First-principles data

At the PBE level, a neutral O vacancy in ScAgO2 (P63/mmc) (32-atom cell) shows a mean radial displacement of the defect's first coordination shell (positive outward) of -0.097 Å and a maximum atomic displacement in the host lattice of 0.517 Å.
At the HSE06 level, HgZnSeTe(11-20) surface (R3m, #160) (6.4 Å film) shows an EA of 3.82 eV.
According to SevenNet-l3i5 (machine-learned potential), an aluminum atom occupying a germanium lattice site in Ge3Si3N8 (P31c, #159) (1 in 6) has a substitutional energy of -1.29 eV.
At the PBE level, Al2NP(11-20) surface (P3m1, #156) (5.2 Å film) shows an E_surf of 0.67 J/m².
At the PBEsol level, a zinc atom occupying a boron lattice site in B2AlSb3 (Cm, #8) (1 in 10) shows a length of lattice vector a of 6.860 Å, a length of lattice vector b of 11.88 Å, a length of lattice vector c of 3.887 Å, an average of the 4 shortest interatomic distances from the doping site of 2.534 Å and a relative change in mean atomic volume of 2.365 %.
In experiments on the (111) surface of Al (Fm-3m), the work function is 4.3 eV (single crystal, (111) face). At the LDA level, Al(111) surface (20.9 Å film) shows an E_vac − EF of 4.22 eV.
At the vdW-DF2 level, the (11-20) surface of InAuNiSn (P3m1) (6.3 Å film) shows an E_vac − EF of 4.40 eV.
According to PBE, a neutral phosphorus vacancy in GaB3P4 (P-43m, #215) (32-atom cell, from the pure elements) has a defect formation energy of 2.87 eV.
At the PBEsol level, the (100) surface of Ni2GaSb (nickel gallium antimonide) (Pmn21, #31) (3.7 Å film) shows an average nearest-neighbor distance of 2.394 Å, a distance between the top and bottom atomic planes of the slab of 2.995 Å and a smallest interatomic separation of 2.360 Å.
According to LDA, neutral interstitial hydrogen in rock-salt BaTe (32-atom cell) has a maximum atomic displacement in the host lattice of 0.106 Å.
When VO2 (P42/mnm) is measured, a = 4.54 Å (rutile, X-ray diffraction) and the density is 4.65 g/cm³ (tetragonal, theoretical density). At the PBEsol level, tetragonal rutile VO2 shows a length of lattice vector a of 4.539 Å, a length of lattice vector c of 2.807 Å, a calculated density of 4.763 g cm⁻³, an average nearest-neighbor distance of 1.907 Å and a smallest interatomic separation of 1.907 Å.
At the PBEsol level, Fe2Li2CS (P4mm, #99) (remark: doubtful) shows a N(E) within ~0.4 eV of EF of 0.471 states/eV per atom.
According to PBEsol, the (11-20) surface of TiCrC2 (titanium chromium carbide) (R-3m, #166) (5.9 Å film) has an E_surf of 3.11 J/m².
In the lab, bulk C (diamond, Fd-3m) shows a smallest direct gap of 7.3 eV. According to r2SCAN, the (110) surface of diamond (C) (13.8 Å film, hydrogen-capped) has a computed minimum direct energy gap of 2.410 eV.
According to PBE, a neutral Sb vacancy in Sb3As (R-3m) (under +1.5% of biaxial strain in the (0001) plane, 32-atom cell) has a mean radial displacement of the defect's first coordination shell (positive outward) of 0.034 Å and a maximum atomic displacement in the host lattice of 0.309 Å.
According to PET-OMat-S (machine-learned potential), SrCaZn4P4 (strontium calcium zinc phosphide) (C2/m, #12) has a bulk elastic modulus of 63 GPa.
At the PBEsol level, the (001) surface of TaGe2 (tantalum germanide) (Fddd, #70) (11.1 Å film) shows an E_vac − EF of 4.50 eV.
As measured, undoped GaN (cubic, F-43m) has a band gap of 3.3 eV. At the PBE level, an arsenic atom occupying a nitrogen lattice site in cubic GaN (1 in 27) shows a computed widest gap in the density of states around EF of 1.057 eV and a computed highest occupied to lowest unoccupied eigenvalue gap of 1.057 eV.
At the MACE-MPA-0 (machine-learned potential) level, a neutral sulfur-on-lead antisite in Pb2SSe (R-3m, #166) (28-atom cell, from the pure elements) shows a defect formation energy of 2.19 eV.
At the LDA level, the (110) surface of BeCo2Si (Fm-3m) (7.5 Å film) shows a N(E) within ~0.2 eV of EF of 0.663 states/eV per atom.
At the PBEsol level, cubic Na3SbSe4(001) surface (11.1 Å film) shows an IP of 5.72 eV.
According to PBE, a (110)-oriented film of CoFe intermetallic (about 10 Å thick) has a N(E) within ~0.2 eV of EF of 0.657 states/eV per atom, a spin polarisation near the Fermi level of -55.24 % and a maximum site-projected spin moment of 2.845 Bohr magnetons.
At the PBEsol level, the (111) surface of K2S (potassium sulfide) (Fm-3m, #225) (16.6 Å film) (remark: doubtful: it includes the strain energy of another functional's geometry) shows an E_surf of 0.17 J/m².
At the PBE+D3(BJ) level, a neutral Se vacancy in SiSe2 (Ibam) (48-atom cell, Si-rich) shows a defect formation energy of 1.53 eV.
According to rev-vdW-DF2, a sheet of TiOCl (Pmmn) (1 layer) has a N(E) within ~0.2 eV of EF of 0.509 states/eV per atom.
As measured, SiO2 (amorphous) has an ionisation energy of 9.4 eV. At the PBEsol level, the (0001) surface of alpha-quartz SiO2 (P3121) (9.1 Å film) shows an IP of 8.36 eV.
At the RPBE level, C54 TiSi2(001) surface (10.7 Å film) (remark: doubtful: it includes the strain energy of another functional's geometry) shows an E_surf of 1.73 J/m².
When Sb2Se3 (Pnma) is measured, the volume is 27.09 Å³/atom (diffraction). According to PBE+D3(BJ), Sb2Se3 (Pnma, #62) has a volume of 26.3 Å3/atom.
According to PBE, a vanadium atom occupying a titanium lattice site in ZrTiO4 (zirconium titanium oxide) (Pmn21, #31) (1 in 4) has a length of lattice vector a of 3.946 Å, a length of lattice vector b of 6.309 Å, a length of lattice vector c of 9.222 Å, an average of the 5 shortest interatomic distances from the doping site of 1.900 Å and a relative change in mean atomic volume of -0.661 %.
According to PBE, Cd5S4Se (R3m, #160) has a volume of 26.7 Å3/atom.
At the PBE0@PBE level, a 2D sheet of Ga2SeS (Cm, #8) (1 layer) shows a computed E_gap of 3.76 eV.
At the HSE06 level, a sheet of PbI2 shows an EA of 3.59 eV.